At the r2SCAN+D3(BJ)-ATM level, AlBaGaTe4 [P4/nbm, no. 125] shows an electron effective mass of 0.28 m₀. At the DFT-PBEsol level, AlPd2Y [P4/mmm, no. 123] (remark: without LO-TO splitting) shows a maximum zone-center phonon frequency (no LO-TO splitting) of 265 cm⁻¹. According to optB88-vdW+U, ordered MgS0.6Se0.4 [Cm, no. 8] (remark: doubtful) has a hole effective mass m_h* harmonically averaged over directions of 0.991 m₀. According to HSE06+D3(BJ), 1T-PdS2 [P-3m1] (on the lattice of PdSe2) has a lowest zone-center optical phonon frequency (negative if imaginary) of 263.6 cm⁻¹. At the DFT-r2SCAN level, Al2B2InN5 [Imm2, no. 44] (uniaxial [001] strain of +1.5%) shows an atomic volume of 9.3 A^3/atom. According to DFT-r2SCAN, GaAsO4 [F-43m] has an atomic volume of 21.1 A^3/atom. Experiment gives GaAsO4 (P3121) a volume of 13.63 Å³/atom (293 K, diffraction). According to WC, MgZn2O3 [Immm] has a heat of formation of -1.99 eV per atom. At the DFT-r2SCAN level, Hf2Si [I4/mcm, no. 140] (uniaxial [110] strain of +2%) shows a lowest zone-center optical phonon frequency (negative if imaginary) of 106.3 cm⁻¹. According to DFT-HSE06, wurtzite AsGa (biaxially strained by +3% in the (11-20) plane, cell otherwise fixed) has a calculated E_g^dir of 0.637 eV, an E_strain of 21.60 meV per atom and an average in-plane stress (tensile positive) of 4.702 GPa. When unstrained AsGa (sphalerite, F-43m) is measured, the band gap is 1.43 eV (at Γ). According to DFT-PBEsol, Al5AsPSb3 [R3m, no. 160] has an electron effective mass of 0.12 m₀. According to DFT-PBEsol, IrMgSc2 [Fm-3m, no. 225] has an atomic volume of 18.1 A^3/atom. According to HSE06+BSE, MgGeN2 [R-3m] has a BSE refractive index at 589 nm of 2.513. According to DFT-PBEsol, Cl2CuK [I-42d, no. 122] ((001) biaxial strain, ε = -1.5%) has a lowest zone-center optical phonon frequency (negative if imaginary) of 41.02 cm⁻¹, an orientationally averaged electronic relative permittivity ε_r,∞ of 3.451 and a n_avg (long-wavelength limit, mean over directions) of 1.858. According to PET-MAD-S 1.6 (machine-learned potential), GeHf2O8Sn [Cmmm, no. 65] has a polycrystalline shear modulus in the Voigt-Reuss-Hill approximation of 112.2 GPa, a Hill-averaged Young's modulus of 288.3 GPa, a VRH Poisson's ratio of 0.285, a polycrystalline longitudinal elastic wave velocity v_l of 6.803 km/s, a S-wave velocity of the polycrystalline material of 3.728 km/s and a θ_D^el of 546.7 K. According to DFT-HSE06, Br4Ca2Cl2KNa [Amm2, no. 38] has a hole effective mass m_h* harmonically averaged over directions of 1.474 m₀, a polycrystalline shear modulus in the Voigt-Reuss-Hill approximation of 7.26 GPa, a Hill-averaged Young's modulus of 19.14 GPa, a highest Γ-point phonon frequency of the simulation cell of 228.2 cm⁻¹, an alloy formation enthalpy from the Cmcm parent compounds KCaClBr2 and NaCaClBr2 of 2.247 meV per atom and a VRH Poisson's ratio of 0.319. At the PET-OMat-S+D3(BJ) (machine-learned potential) level, Be3CdSe4 [P-43m, no. 215] shows a lattice thermal conductivity at room temperature, averaged over x, y and z of 11.87 W m⁻¹ K⁻¹ and a mean κ_lat of the monoisotopic crystal at room temperature of 12.76 W m⁻¹ K⁻¹. According to DFT-HSE06, AsCaNaO4 [I-4, no. 82] has a calculated E_g^dir of 5.762 eV. At the DFT-r2SCAN level, BaGaH5 [F-43m, no. 216] (remark: without LO-TO splitting) shows a maximum zone-center phonon frequency (no LO-TO splitting) of 1867 cm⁻¹. According to HSE06+D3, BeTe [R-3m, no. 166] has a calculated E_gap of 2.51 eV. In the lab, BeTe (zincblende, F-43m) shows a band gap of 2.7 eV. At the DFT-PBEsol level, CaSn2Te3 [P-3m1, no. 164] shows an elastic stiffness c13 of 34.72 GPa, an elastic stiffness c33 of 67.41 GPa, an elastic stiffness c44 of 42.01 GPa, a VRH Poisson's ratio of 0.253, a polycrystalline longitudinal elastic wave velocity v_l of 3.712 km/s and a S-wave velocity of the polycrystalline material of 2.135 km/s. At the BLYP level, MgMoRh2 [P4/mmm] shows an atomic volume of 15.6 A^3/atom. At the DFT-PBEsol level, ordered AlP0.5Sb0.5 [Pmc21, no. 26] (pressure: 2 GPa) shows a calculated E_g^dir of 0.745 eV. According to rVV10, Te2V [P-3m1, no. 164] (at the lattice parameters of SnTe2) (remark: without LO-TO splitting) has a maximum zone-center phonon frequency (no LO-TO splitting) of 100 cm⁻¹. At the r2SCAN+SOC level, Pd2Ta3 [I4/mmm, no. 139] shows an atomic volume of 16.7 A^3/atom.